Benchmark for LaRh2Ga2 (P4/nmm)

### Lattice constant a
| source | value | notes |
|---|---|---|
| lab | 4.342 Å | powder XRD |
| r²SCAN | 4.334 Å | calculated |

### Lattice constant c
| source | value | notes |
|---|---|---|
| lab | 9.917 Å | powder XRD |
| r²SCAN | 10.02 Å | calculated |

### Electron-phonon coupling
| source | value | notes |
|---|---|---|
| lab | 0.641 | polycrystal, by McMillan's formula, McMillan formula |
| r²SCAN | 0.9 | calculated |

### Debye temperature
| source | value | notes |
|---|---|---|
| lab | 220 K | polycrystal, calorimetric, relaxation calorimetry |
| PBEsol | 244.6 K | calculated |
| PET-OMat-S (machine-learned potential) | 215.4 K | calculated |
| r²SCAN | 245 K | calculated |